Sn4As3 [R-3m] was studied in r2SCAN0 (remark: the same as without the splitting, since it is a metal in r²SCAN0), where its highest phonon at Γ with LO-TO splitting equals 184 cm⁻¹.
antifluorite Li2Te was studied in HSE06+D3, where its theoretical band gap equals 3.05 eV.
In experiments on Cs3Cu2I5 (Pnma), the band gap is 3.8 eV (single crystal). orthorhombic Cs3Cu2I5 [Pnma] (at the r2SCAN+rVV10 geometry) was studied in r2SCAN with spin-orbit coupling, where its theoretical band gap equals 2.93 eV.
half-Heusler LaPdBi was studied in RPBE, where its bulk modulus equals 63 GPa.
Experimentally, BaBr2 (Pnma) has a volume of 33.90 Å³/atom (diffraction). Within DFT-PBEsol, orthorhombic BaBr2 is found to have a volume of 32.8 Å³ per atom.
In the lab, KOs2O6 (Fd-3m) shows a volume of 14.25 Å³/atom (diffraction). beta-pyrochlore KOs2O6 was studied in revPBE, where its volume equals 14.9 Å³ per atom.
Within G0W0 from r2SCAN, plus r2SCAN's shift by spin-orbit coupling, orthorhombic KY(TeO3)2 [Pnma] (r²SCAN-relaxed geometry) is found to have a theoretical band gap of 5.29 eV.
In the lab, InBr3 (C2/m) shows a formation enthalpy of -428.9 kJ/mol (298.15 K). Within rVV10, monoclinic InBr3 [C2/m] is found to have a formation energy of -0.79 eV per atom.
Measurements on LiBa4Ga5Se12 (P-421c) find a = 13.591, c = 6.515 Å (93 K, diffraction). tetragonal LiBa4Ga5Se12 [P-421c] was studied in HSE06+D3, where its lattice constant a equals 13.441 Å and its lattice constant c equals 6.443 Å.
When LiCl (Fm-3m) is measured, the zone-centre TO phonon is 191 cm⁻¹ (table mostly at 300 K). Within rVV10, B1 LiCl is found to have a TO phonon at Γ of 188 cm⁻¹.
Within G0W0 from HSE06, tetragonal Na3MoO4Cl [P4/nmm] (r²SCAN-relaxed geometry) is found to have a theoretical least direct gap of 7.87 eV.
Within r2SCANh, tetragonal YbVO4 [I41/amd] is found to have a net magnetic moment of 0.17 μB per atom.
Cs2SnI6 [Fm-3m] was studied in DFT-HSE06, where its highest phonon at Γ with LO-TO splitting equals 178 cm⁻¹.
In experiments on ErSi (Cmcm), a = 4.195, b = 10.353, c = 3.779 Å (diffraction, on the paper's own axes). ErSi [Cmcm] was studied in BEEF-vdW, where its lattice constant a equals 4.223 Å, its lattice constant b equals 10.414 Å and its lattice constant c equals 3.792 Å.
Experiment gives Li2S (Fm-3m) a volume of 15.62 Å³/atom (diffraction). Within vdW-DF2, antifluorite Li2S [Fm-3m] is found to have a volume of 15.8 Å³ per atom.
When CsBr (Pm-3m) is measured, the formation enthalpy is -406 kJ/mol (CsCl type). Within rev-vdW-DF2, CsCl-type CsBr [Pm-3m] is found to have a formation energy of -1.86 eV per atom.
Experimentally, K3Cu3Th2S7 (Pbcn) has a volume of 23.32 Å³/atom (273 K, diffraction). Within AM05, orthorhombic K3Cu3Th2S7 [Cmcm] is found to have a volume of 23.4 Å³ per atom.
When EuF3 (Pnma) is measured, a = 6.623, b = 7.018, c = 4.396 Å (293 K, X-ray diffraction, on the paper's own axes). orthorhombic EuF3 [Pnma] was studied in BLYP, where its lattice constant a equals 6.419 Å, its lattice constant b equals 7.119 Å and its lattice constant c equals 5.056 Å.
Experiment gives Cd (P63/mmc) a bulk modulus of 42 GPa (powder, high-pressure X-ray diffraction to 174 GPa). hcp Cd [P63/mmc] was studied in r2SCAN+D4, where its bulk modulus equals 52 GPa.
Experimentally, BiTeCl (P63mc) has a band gap of 0.77 eV (an absorption edge that doping may raise slightly, at 5 K, by infrared transmission, on thin flakes). hexagonal BiTeCl [P63mc] (at the r2SCAN+rVV10 geometry) was studied in CAM-B3LYP, where its theoretical band gap equals 4.12 eV.
Within DFT-HSE06, chalcopyrite CuFeS2 (remark: the highest of several in any direction) is found to have a LO phonon at Γ of 396 cm⁻¹.
When CaC2 (I4/mmm) is measured, the formation enthalpy is -62.7 kJ/mol (298 K). Within SCAN, tetragonal CaC2 [I4/mmm] is found to have a formation energy of -0.11 eV per atom.
When RuGa2 (Fddd) is measured, the band gap is 0.36 eV (polycrystal, 95% dense, Arrhenius fit of resistivity above 500 K). orthorhombic RuGa2 [Fddd] was studied in vdW-DF2, where its theoretical band gap equals 0.00 eV.
Experimentally, PbSe (Fm-3m) has a smallest direct gap of 0.29 eV (rocksalt, 300 K). Within PBE+D3, rock-salt PbSe [Fm-3m] is found to have a theoretical least direct gap of 0.31 eV.